DFT results

In3CuN2S2 (P-4m2, #115)
functional: LDA
calculated E_gap: 0.0 eV

CaNb2O6 (calcium niobium oxide) (C2/m, #12)
functional: HSE06
calculated E_gap: 5.4 eV

CdZnSb2P2 (P1, #1)
functional: HSE06
calculated E_gap: 0.5 eV

K3NbS4 (potassium niobium sulfide) (I-43m, #217)
functional: WC
calculated E_gap: 2.2 eV

Zn-Ga compound Zn2Ga (P-3m1, #164)
functional: HSE06
calculated E_gap: 0.0 eV

Sr-Mg-Y compound SrMg2Y (P4/mmm, #123)
functional: HSE06
calculated E_gap: 0.0 eV

Zn5Hg3S8 (zinc mercury sulfide) (P3m1, #156)
functional: WC
calculated E_gap: 0.4 eV

KNaSeO4 (I-4, #82)
functional: TASK
calculated E_gap: 6.4 eV

Cd-La-Zn-In compound CdLaZnIn2 (I4mm, #107)
functional: HSE06
calculated E_gap: 0.0 eV

BaCu4As2 (barium copper arsenide) (Cmmm, #65), at 20 GPa
functional: HSE06
calculated E_gap: 0.0 eV

MgInGa4S8 (magnesium indium gallium sulfide) (F-43m, #216)
functional: HSE06
calculated E_gap: 0.0 eV

MgB2SeS3 (Cm, #8), +1.5% biaxial strain in the (100) plane
functional: r²SCAN
calculated E_gap: 2.1 eV

KNa2P (potassium sodium phosphide) (Fm-3m, #225)
functional: AM05
calculated E_gap: 1.0 eV

La-In-Ga compound La3In2Ga (P-3m1, #164)
functional: r²SCAN+D3(BJ)
calculated E_gap: 0.0 eV

PtTe2 (platinum telluride) (P-3m1, #164), -0.5% uniaxial strain along [11-20]
functional: HSE12+SOC
calculated E_gap: 0.0 eV
observed: PtTe2 (layered 1T, P-3m1): band gap 0.5 eV (monolayer, scanning tunneling spectroscopy)

Zr-Ga-Al compound ZrGaAl2 (I4/mmm, #139), at 20 GPa
functional: HSE06
calculated E_gap: 0.0 eV